PtPd3Te8 in C2/m was studied in r2SCAN, where its lattice constant a equals 10.56 Å, its lattice constant b equals 8.125 Å and its lattice constant c equals 8.755 Å. Sr3Al2SnGe in Imm2 was studied in r2SCAN, where its lattice constant a equals 4.364 Å, its lattice constant b equals 4.935 Å, its lattice constant c equals 19.60 Å, its density equals 3.999 g/cm³, its mean distance to the nearest neighbour equals 2.943 Å and its shortest distance between two atoms equals 2.532 Å. Within r2SCAN, the point defect In_Ga in BaMg2Ag2Ga2 in R-3m (1 of 8 replaced) is found to have a lattice constant a of 4.591 Å, a lattice constant c of 27.21 Å, a mean distance from the doped site to its 7 nearest neighbours of 2.994 Å and a change in volume per atom of 1.507 %. Within r2SCAN, the point defect Te_Ag in silver aluminium sulfide in P3m1 (1 of 9 replaced) is found to have a lattice constant a of 3.528 Å, a lattice constant c of 7.005 Å, a mean distance from the doped site to its 4 nearest neighbours of 2.923 Å and a change in volume per atom of 2.903 %. Within r2SCAN+rVV10, the point defect Ga_Sn (3-fold site) in tritin tetroxide in P2_1/c (1 of 12 replaced) is found to have a lattice constant a of 8.040 Å, a lattice constant b of 4.810 Å, a lattice constant c of 5.762 Å, a mean distance from the doped site to its 3 nearest neighbours of 1.895 Å and a change in volume per atom of -1.726 %. In the lab, Pd3In (I4/mmm) shows a = 4.1, c = 7.476 Å. TiAl3-type Pd3In in I4/mmm was studied in r2SCAN, where its lattice constant a equals 4.121 Å and its lattice constant c equals 7.532 Å. The point defect Cl_O (site 2 of 4) in monazite lanthanum orthophosphate (1 of 16 replaced) was studied in HSE06, where its lattice constant a equals 6.488 Å, its lattice constant c equals 8.196 Å and its change in volume per atom equals 12.48 %. Within r2SCAN, the point defect Fe_V in MgV2P2O10 in C2/m (1 of 6 replaced) is found to have a lattice constant a of 8.813 Å, a lattice constant b of 6.352 Å, a lattice constant c of 6.356 Å, a mean distance from the doped site to its nearest neighbour of 1.668 Å and a change in volume per atom of -0.323 %. Within PBEsol, AgIn4 in I4/m is found to have a lattice constant a of 6.899 Å, a lattice constant c of 4.886 Å, a density of 8.099 g/cm³, a mean distance to the nearest neighbour of 2.985 Å and a shortest distance between two atoms of 2.985 Å. TiNb2AlC3 in R3m was studied in r2SCAN, where its lattice constant a equals 3.132 Å and its lattice constant c equals 29.40 Å. The point defect Sb_Bi in BaPd4BiP2 in P4/mmm (1 of 4 replaced) was studied in r2SCAN, where its lattice constant a equals 4.175 Å, its lattice constant c equals 9.750 Å, its mean distance from the doped site to its 8 nearest neighbours equals 2.746 Å and its change in volume per atom equals -0.861 %. Within r2SCAN, the point defect Ge_Si (next to 1 Mo, 5 Si and 4 W) in W3MoSi8 in Cmmm (12.5% Ge-doped) is found to have a lattice constant a of 6.457 Å, a lattice constant b of 15.70 Å, a lattice constant c of 3.225 Å, a mean distance from the doped site to its 10 nearest neighbours of 2.655 Å and a change in volume per atom of 1.512 %. Within r2SCAN, BaPtGa3 in C2/c is found to have a lattice constant a of 6.517 Å, a lattice constant b of 10.60 Å and a lattice constant c of 6.265 Å. Y3Si2 in P4/mbm was studied in r2SCAN, where its lattice constant a equals 7.496 Å and its lattice constant c equals 4.244 Å. Ga2AsSb in P1 was studied in r2SCAN, where its lattice constant a equals 4.174 Å, its lattice constant b equals 7.216 Å and its lattice constant c equals 7.231 Å. WTi3Mo2C6 in C2/m was studied in r2SCAN, where its lattice constant a equals 10.23 Å, its lattice constant b equals 3.055 Å, its lattice constant c equals 8.666 Å, its density equals 8.040 g/cm³, its mean distance to the nearest neighbour equals 2.149 Å and its β of the conventional cell equals 115.6 °.